- kesterite-type Cu2ZnGeS4, +3% biaxial strain in the (100) plane: r2SCAN+rVV10 energy relative to the unstrained structure 9.946 meV/atom, mean in-plane normal stress in the tension-positive convention 2.850 GPa
- In2Al5Sb7 (No. 160): r²SCAN incompressibility 52 GPa
- GdSeF (No. 129): r2SCAN+SOC conduction-band effective mass 0.37 m0
- In4NP3 (No. 25): PBEsol lowest ω_opt(Γ) (< 0 if imaginary) 57.27 cm⁻¹
- ZnAlBO4 (I-4), +0.8% biaxial strain in the (001) plane: vdW-DF3-opt1 energy relative to the unstrained structure 0.633 meV/atom, mean in-plane normal stress in the tension-positive convention 1.445 GPa
- MgAu2F8 (C2/m): rVV10 atomic volume 14 Å^3/atom [expt.: MgAu2F8 (P21/c): volume = 14.02 Å³/atom (diffraction)]
- Na3HgF6 (No. 146): PBEsol lowest ω_opt(Γ) (< 0 if imaginary) 52.43 cm⁻¹
- Rb3KH4 (No. 221): LDA atomic volume 23 Å^3/atom
- AlInSiS (No. 9): PET-MAD-S 1.6 (machine-learned potential) E_f -0.3 eV/atom
- K2AuBr2Cl2 (No. 65): r²SCAN density of electronic states g(E) within roughly 0.2 eV on either side of the Fermi level 0.464 states/eV per atom
- ZnNi2Ga (No. 123): PET-OMat-S (machine-learned potential) E_f -0.3 eV/atom
- CaAlSiN3 (P21): HSE06 theoretical electronic band gap 4.7 eV [expt.: CaAlSiN3 (orthorhombic, Cmc21): band gap = 4.91 eV]
- Ca2GaSi3 (No. 25): PBEsol atomic volume 20 Å^3/atom
- Sc2TiN2 (No. 166): PBEsol lowest ω_opt(Γ) (< 0 if imaginary) 158.0 cm⁻¹, phonon resistivity ρph perpendicular to c at T = 300 K 18.71 μΩ cm, c-axis resistivity due to electron-phonon scattering at 300 K 55.08 μΩ cm, electron-phonon coupling parameter 0.133, electron MFP at 300 K 15.75 nm
- BaSrGa2Sn2 (P4mm), on the lattice of BaSrGa2Al2: r²SCAN density of electronic states g(E) within roughly 0.2 eV on either side of the Fermi level 0.642 states/eV per atom, Drude plasma energy ħω_p averaged over directions 4.241 eV, free-carrier plasma energy in the ab plane 4.961 eV, intraband plasma frequency ωp (E ∥ c) 2.177 eV, ⟨ρλ⟩ (orientational average) 17.30 10⁻¹⁶ Ω m², basal-plane ρλ 13.46 10⁻¹⁶ Ω m²
- orthorhombic SiS2 (No. 72), -0.5% uniaxial strain along [100]: r2SCAN+D3(BJ) atomic volume 24 Å^3/atom [expt.: unstrained SiS2 (Ibam): volume = 24.96 Å³/atom (diffraction)]